| Crystal | Symmetry | Case | Theory | Remark | Result | experiment |
|---|---|---|---|---|---|---|
| YAlN2 | P4/mmm | - | PBEsol | - | calculated smallest valence-to-conduction band gap at the same k-point 0.500 eV | - |
| CsCl-type IrGa | Pm-3m | - | r2SCAN | - | D_calc 15.65 g/cm³; average nearest-neighbor distance ⟨dNN⟩ 2.623 Å; lattice parameter a 3.029 Å; mean Ga-site bond distance (CN = 8) 2.623 Å | a = 3.004 Å (CsCl type) |
| hexagonal SbVSe4 | P-6m2 | - | LDA | - | net magnetic moment μ 0.1 μ_B/atom | - |
| tetragonal MnNaAs | P4/nmm | - | PBEsol | - | S-wave velocity of the polycrystalline material 2.549 km s⁻¹; Debye characteristic temperature from elastic data 314.4 K | - |
| hexagonal MoZrS4 | P-6m2 | - | GFN1-xTB (tight binding) | doubtful: it relaxed to a cell whose proportions differ from the given one's by over 8% | C33 75.83 GPa; C44 7.26 GPa | - |
| monoclinic Mo7Ti | C2/m | uniaxially strained by -3% along [001], zero transverse strain | LDA | doubtful | total energy per atom referenced to zero strain 18.93 meV/atom | - |
| trigonal Ga6P2AsSb3 | P3m1 | sheared by +3% between the [0001] and [11-20] axes | PET-MAD-S 1.6 (machine-learned potential) | - | total energy per atom referenced to zero strain 2.294 meV/atom; shear stress τ 0.993 GPa | - |
| cubic Co4NaSb12 | Im-3 | - | r2SCAN+rVV10 | - | N(E) within ~0.4 eV of EF 0.364 states/eV per atom | - |
| SiO2 | P6222 | +2.4% biaxial strain in the (10-10) plane | PBEsol | doubtful | directional harmonic mean hole mass ⟨1/mh*⟩⁻¹ 2.590 m_e | - |
| cubic YHF | F-43m | under 8 GPa pressure | PBE | - | lattice parameter a 5.274 Å; D_calc 4.933 g/cm³; average nearest-neighbor distance ⟨dNN⟩ 2.284 Å; min. F–1NN distance 2.284 Å; d_max from F to its first coordination shell 2.284 Å; volumetric strain -7.301 % | - |
| zinc-blende GaAs | F-43m | - | GFN1-xTB (tight binding) | - | Hill shear modulus 29.63 GPa; Young's modulus (Voigt–Reuss–Hill average) 75.55 GPa; C11 83.75 GPa; C12 42.11 GPa; C44 37.53 GPa; Poisson's ratio (Voigt–Reuss–Hill average) 0.275 | shear modulus = 46.6 GPa, Young's modulus = 120 GPa (zincblende), C11 = 118.77 GPa (zincblende, single crystal, 298 K, adiabatic), C12 = 53.84 GPa (single crystal, 298 K), C44 = 59.5 GPa (zinc blende, single crystal, 300 K), Poisson's ratio = 0.24 |
| orthorhombic sulphur | Cmmm | - | PBE | - | atomic volume 17 Å^3/atom | S (Fddd): volume = 26.15 Å³/atom (293 K, diffraction) |
| trigonal Si3CSn2 | P3m1 | biaxial ε∥ = +4.5%, (0001) plane | LDA | - | N(E) within ~0.2 eV of EF 0.082 states/eV per atom; total energy per atom referenced to zero strain 42.40 meV/atom; mean in-plane stress (negative in compression) 7.157 GPa | - |
| tiemannite (mercuric selenide) | - | biaxial ε∥ = +1.2%, (001) plane | PET-OMat-S (machine-learned potential) | - | atomic volume 31 Å^3/atom | unstrained HgSe (F-43m): volume = 27.98 Å³/atom (diffraction) |
| CrSi2 | P6422 | +2.4% uniaxial strain along [0001] | r2SCAN | - | directional harmonic mean hole mass ⟨1/mh*⟩⁻¹ 1.223 m_e; total energy per atom referenced to zero strain 7.881 meV/atom; uniaxial stress (+ tensile, − compressive) 8.859 GPa | unstrained CrSi2 (C40, P6222): hole mass = 3.2 m_e (density-of-states) |
| B2 MoTa | - | - | PBE | - | atomic volume 17 Å^3/atom | - |
| monoclinic MoMnAs2Cl2 | Cm | - | rev-vdW-DF2 | - | min. As–1NN distance 2.374 Å; d_max from As to its first coordination shell 2.517 Å | - |
| WSeTe | - | freestanding sheet | PBEsol | doubtful: it includes the strain energy of another functional's geometry | heat of formation -0.3 eV atom⁻¹ | - |
| GaAl2AsSb2 | P3m1 | - | PET-OMAD-S (machine-learned potential) | - | atomic volume 27 Å^3/atom | - |
| hexagonal Cu3S2Se | P-6m2 | biaxial ε∥ = -3%, (0001) plane | SevenNet-l3i5 (machine-learned potential) | - | total energy per atom referenced to zero strain 19.96 meV/atom; mean in-plane stress (negative in compression) -6.236 GPa | - |
| trigonal TiSiC2 | P3m1 | +2.4% biaxial strain in (0001), no Poisson relaxation | LDA | doubtful | electron band mass 0.30 m_e | - |
| tetragonal B4AsPN2 | P-42m | - | r2SCAN | - | calculated band gap Eg 0.2 eV | - |
| trigonal Ga5SbAs6 | P3m1 | - | PBEsol | - | heat of formation -0.2 eV atom⁻¹ | - |
| monoclinic ordered Hg0.5Zn0.5S | Cm | +1.5% [010] uniaxial strain | r2SCAN | - | lattice parameter a 14.72 Å; b lattice parameter 4.027 Å; lattice parameter c 9.572 Å; D_calc 6.020 g/cm³; average nearest-neighbor distance ⟨dNN⟩ 2.411 Å; min. Hg–1NN distance 2.515 Å | - |